Simulation summary

We ran PBEsol on CuHf32C28S8 (space group No. 156) and found that its volume is 13.6 Å³/atom. When Zr4PdTe8 (space group No. 164) is calculated with r²SCAN, the volume is 29.0 Å³/atom. We ran r²SCAN+rVV10 on CsHf6GaSi9Te2 (space group P-4m2) and found that its volume is 19.2 Å³/atom. When Ti3Te2O12 (space group No. 163) is calculated with r²SCAN, the volume is 11.6 Å³/atom. When Ba2VS4 (space group Pnma) is calculated with r²SCAN, the volume is 27.1 Å³/atom. When Nb2BaCO3 (space group No. 139) is calculated with r²SCAN, the volume is 14.1 Å³/atom. We ran r²SCAN on Ti2Ag2La2GeO10 (space group No. 139) and found that its volume is 12.2 Å³/atom. When AlSeI (space group No. 62) is calculated with r²SCAN+rVV10, the volume is 31.3 Å³/atom. When BiLaSr3Se3 (space group No. 217) is calculated with r²SCAN, the volume is 32.6 Å³/atom. We ran r²SCAN on dinickel germanide (Ni2Ge) (space group No. 129) and found that its volume is 12.1 Å³/atom. Measurements on RbCaH3 (Pm-3m) find a volume of 18.80 Å³/atom (diffraction). When rubidium calcium hydride (RbCaH3) (space group No. 221) is calculated with r²SCAN, the volume is 18.4 Å³/atom. We ran HSE06 on Ge3Te2O12 (space group No. 174) and found that its volume is 19.1 Å³/atom. We ran r²SCAN on HfGaSn (space group Cmcm) (no spin) and found that its volume is 20.2 Å³/atom. When Au2Rh2O7 (space group Fd-3m) is calculated with r²SCAN, the volume is 11.4 Å³/atom. We ran r²SCAN on Ta4NbRe5 (space group I4/mmm) and found that its volume is 16.2 Å³/atom. When Sc3TlO5 (space group No. 63) is calculated with r²SCAN, the volume is 14.7 Å³/atom.